DFT results

[SevenNet-l3i5+D3(BJ) (machine-learned potential)] Be3Hg2Se6Zn in No. 156, on the lattice of Be3Hg2ZnS6: lowest Γ-point phonon frequency excluding acoustic modes (imaginary reported as negative) = -31.43 cm^-1
[r2SCAN meta-GGA] MoSi2-type PdTi2: bulk resistivity at room temperature = 15.4 uOhm cm
[HSE12s] GeSi5 in No. 44, at 6 GPa: theoretical E_g (direct) = 1.519 eV
[PET-OMat-S (machine-learned potential)] cubic BaFeO3 in Pm-3m: volume = 13.1 A^3/atom [measured: BaFeO3 (R3m): volume = 13.08 Å³/atom (293 K, diffraction)]
[GGA-PBEsol] GaSb-I, +2.25% shear strain between [110] and [001]: strain-induced change in total energy = 1.699 meV per atom, tangential stress = 0.867 GPa
[HSE06 hybrid DFT] Au2Ca in No. 74 (remark: doubtful: it includes the strain energy of another functional's geometry): ΔH_f = -0.67 eV atom⁻¹
[vdW-DF-C09] AlMgRhZr in No. 216: theoretical E_g (direct) = 1.057 eV
[MACE-MPA-0+D3(BJ) (machine-learned potential)] As3Be4K in No. 123: modulus of rigidity (Hill average) = 35.72 GPa, Hill Young's modulus E_H = 90.79 GPa, C11 = 139.0 GPa, C12 = 15.93 GPa, C13 = 41.90 GPa, C33 = 116.8 GPa
[r2SCAN meta-GGA] InGa3N4 in P-4m2, +2.25% uniaxial strain along [100]: volume = 12.5 A^3/atom
[GGA-PBEsol] FrMnCl3 in P63/mmc (remark: not the ground state; doubtful): harmonic mean of the directional hole effective masses = 1.769 mₑ
[PET-MAD-S 1.6 (machine-learned potential)] As4Cd2PbSn in No. 121: ΔH_f = -0.12 eV atom⁻¹
[GGA-PBEsol] VW2NbSi8 in P4/mmm: lowest Γ-point phonon frequency excluding acoustic modes (imaginary reported as negative) = 91.73 cm^-1, phonon contribution to the basal-plane electrical resistivity at 300 K = 12.87 uOhm cm, ρ_ph(300 K) along c = 41.24 uOhm cm, electron-phonon interaction constant lambda = 0.179, electron mean free path (EMFP) at 300 K = 12.94 nm
[HSE06 hybrid DFT] Mg2SeTe3Zn2 in No. 160: compression modulus = 44 GPa
[r2SCAN meta-GGA] AuLaP2Zn in No. 156, on the lattice of LaAuZnAs2: average nearest-neighbor distance = 2.633 Å, mean first-shell distance at the P site = 2.752 Å
[HSEsol] Ba4SSe3 in No. 47: theoretical bandgap = 2.76 eV
[MACE-MPA-0 (machine-learned potential)] AsCsHK in No. 156 (remark: without LO-TO splitting): top zone-centre optical mode = 1906 cm^-1
[r2SCAN meta-GGA] HgSiS in Pmn21: compression modulus = 21 GPa
[GGA-PBEsol] zircon-type LaO4V: ΔH_f = -3.09 eV atom⁻¹
[GGA-PBEsol] Sc3SeTe2 in No. 164: volume = 22.8 A^3/atom
[HSE06 hybrid DFT] AuNiRh4 in No. 123: volume = 13.7 A^3/atom
[DFT-LDA] AlBaMgZn in No. 216, at 1.5 GPa (remark: without LO-TO splitting): top zone-centre optical mode = 210 cm^-1
[HSE06 hybrid DFT] CuGa2Pd in No. 123 (remark: without LO-TO splitting): top zone-centre optical mode = 195 cm^-1
[r2SCAN meta-GGA] Mo2PtW in No. 131: mean density of states in a window of roughly ±0.2 eV centred on E_F = 0.891 states/eV per atom
[r2SCAN meta-GGA] CsInO8W2 in No. 164, -3% biaxial strain in the (10-10) plane, other dimensions held: lowest Γ-point phonon frequency excluding acoustic modes (imaginary reported as negative) = -78.10 cm^-1, mean clamped-ion dielectric constant = 2.799, orientationally averaged refractive index in the long-wavelength limit = 1.673